First-principles data

r2SCANh gives Sn7WO16 (R-3) an average volume per atom of 10.9 Å³/atom.
r²SCAN gives Hf3Ta2Ge3 (P63/mcm) a mass density of 12.86 g/cm³, a formation energy with respect to competing phases of 15 meV/atom, an atomization energy per atom of 6.49 eV atom⁻¹ and a total density of states (TDOS) at EF of 0.51 per eV per atom.
the study of doping limits (r2SCAN, against HSE06's band edges) gives Y3GaS6 (Cmc21) an n-type doping limit (E_CBM − EF) of 0.36 eV and a VBM-referenced Fermi energy at the hole-doping limit of 0.42 eV.
r²SCAN predicts that the (112) facet of Y8MnNi8Bi7 intermetallic (F-43m, no. 216) has a surface energy of 1.34 J/m^2.
RPBE predicts that the (001) facet of Sc4PtGe3 (scandium platinum germanide) (Pmm2, no. 25) (slab: large) has a RPBE ΔE_ads(*H) of -0.12 eV, a RPBE Ead(NH2) of -0.74 eV and an E_ads(H) − E_ads(NH2) (RPBE) of 0.62 eV.
r2SCANh predicts that Al31InGe16S16 (P2, no. 3) has a calculated band gap of 1.92 eV.
a hydrogen-like model (on r2SCAN's band mass) predicts that the Cu interstitial in ordered Sc0.25Ga0.75N (Cm, no. 8) (remark: a hydrogen-like estimate) has a donor ionization energy ΔED from the conduction band edge of 0.03 eV.
r²SCAN predicts that KO2 (potassium superoxide) (Immm, no. 71) has a calculated smallest valence-to-conduction band separation at the same k-point of 0.48 eV.
PBEsol gives SrAg2Au (I4/mmm) a formation energy of -0.21 eV atom⁻¹.
r²SCAN gives the (20-21) facet of TbNi3Cu2 intermetallic (P6/mmm, no. 191) (spin polarization neglected) a surface energy of 1.90 J/m^2.
r²SCAN gives the (100) facet of Mg7Ta16VO48 (magnesium tantalum vanadium oxide) (Fmmm, no. 69) a surface energy of 1.26 J/m^2.
r2SCAN+rVV10 gives the (010) surface of MgZnS2 (Pna21) (atoms: as cut) an ionisation potential from a semi-local functional of 5.61 eV and an electron affinity at the semilocal level of 2.13 eV.
the study of doping limits (r2SCAN, against HSE06's band edges) predicts that HgAg2GeSe4 (I-4, no. 82) has an n-type doping limit (E_CBM − EF) of -0.19 eV and a VBM-referenced Fermi energy at the hole-doping limit of 0.32 eV.
r2SCAN+rVV10 gives Zr4GaC2 (zirconium gallium carbide) (Cmcm, no. 63) a net magnetization of 0.00 Bohr magnetons per atom.
r²SCAN predicts that Sr3CaRu2O9 (P21/c) has an average volume per atom of 13.1 Å³/atom. Measurements on it find a volume of 13.14 Å³/atom (diffraction).
r²SCAN gives Sc2Co2Al intermetallic (Immm, no. 71) (remark: the magnetic order is undecided) a maximum local magnetic moment of 0.84 μ_B, a net magnetization of 0.00 T, a modulus of the electron spin polarization P(EF) of 0.00 % and an E(lowest non-FM order) − E(FM) of -7 meV per magnetic atom.